DFT results

| Formula | Space group | System | Method | Remark | Average volume per atom [Å³/atom] | measured |
|---|---|---|---|---|---|---|
| Fr4ZnSb2 | R-3m | - | r2SCAN+D3(BJ) | - | 54 | - |
| Ta2ScLaO8 | C2, monoclinic | - | r2SCAN | - | 12 | - |
| Ga2Al2N3As | Cm, monoclinic | - | HSE06 | - | 13 | - |
| Cu5Sc | F-43m, cubic | - | r2SCAN | - | 13 | - |
| ordered BiSeI0.25Cl0.75 | Cm, monoclinic | - | r2SCAN+D3(BJ) | - | 31 | - |
| Pb4RuP4 | P1, triclinic | - | r2SCAN | - | 25 | - |
| Ga2AsSb | P3m1 | - | MS1 | - | 26 | - |
| CuIrSr2C | P4/mmm, tetragonal | - | r2SCAN+SOC | - | 23 | - |
| Pt5Cr | P-62m, hexagonal | - | PBEsol | not the ground state | 15 | - |
| GaAlNAs | R3m | - | HISS | - | 16 | - |
| scheelite-type ScVO4 | I41/a | -0.75% biaxial strain in the (001) plane | SevenNet-0+D3(BJ) (machine-learned potential) | - | 11 | unstrained ScVO4 (I41/amd): volume = 11.79 Å³/atom (296 K, diffraction) |
| LiLuOS | P4/nmm | - | PET-MAD-S 1.6+D3(BJ) (machine-learned potential) | - | 15 | - |